Simulation summary

YP [Fm-3m] by PBEsol -> Hill-averaged Poisson ratio 0.225, isotropic aggregate VP 6.203 km/s, S-wave velocity of the polycrystalline material 3.695 km/s, Debye characteristic temperature from elastic data 434.6 K
TiHfCN [P4/mmm], +1.5% biaxial strain in the (001) plane by WC -> mean atomic volume 11.1 A^3/atom
In4GaSb5 [Imm2] by PET-OMAD-S (machine-learned potential) (remark: without LO-TO splitting) -> ω_max(Γ) 197 1/cm
CdPbS2 [P-4m2] by BLYP -> calculated band gap 1.12 eV
Hf3TaTi2N6 [C2/m] by LAK -> electronic density of states near the Fermi level (within about 0.4 eV) 0.409 states/eV per atom
Sn7MgO8 [R3m] by vdW-DF-C09 -> mean atomic volume 18.1 A^3/atom
fcc Ir [Fm-3m], at 4.5 GPa by RPBE -> electronic density of states near the Fermi level (within about 0.2 eV) 0.967 states/eV per atom, mean Fermi velocity ⟨vF⟩ 7.554 10⁵ m/s, direction-averaged Drude plasma frequency 10.41 eV, orientationally averaged ρλ figure of merit 3.735 10⁻¹⁶ Ω m²; vs lab value: Ir (Fm-3m): product of resistivity and mean free path 3.8 10⁻¹⁶ Ω m² (film, 295 K, by Fuchs' model, Fuchs-Sondheimer fit of resistivity against thickness)
2H-SiGe, -2.4% biaxial strain in (0001), no Poisson relaxation by PBE -> lowest zone-center optical phonon frequency (negative if imaginary) 68.04 1/cm
MoGeSi [Cmcm], +2% isotropic strain within the (010) plane by PET-MAD-S 1.6 (machine-learned potential) -> strain energy 15.52 meV per atom, mean in-plane stress σ∥ (positive = tensile) 8.631 GPa
Si3P4 [P63] by PET-OMat-S (machine-learned potential) (remark: without LO-TO splitting) -> ω_max(Γ) 526 1/cm; vs lab value: Si3P4 (P-43m): highest zone-centre phonon 494 cm⁻¹ (nanostructure, infrared absorption)
WVSe4 [P21/c], no spin by RPBE -> electronic density of states near the Fermi level (within about 0.4 eV) 0.727 states/eV per atom
SnHgSe2, free-standing 2D crystal by r²SCAN -> hole eff. mass (directional harmonic avg.) 0.770 mₑ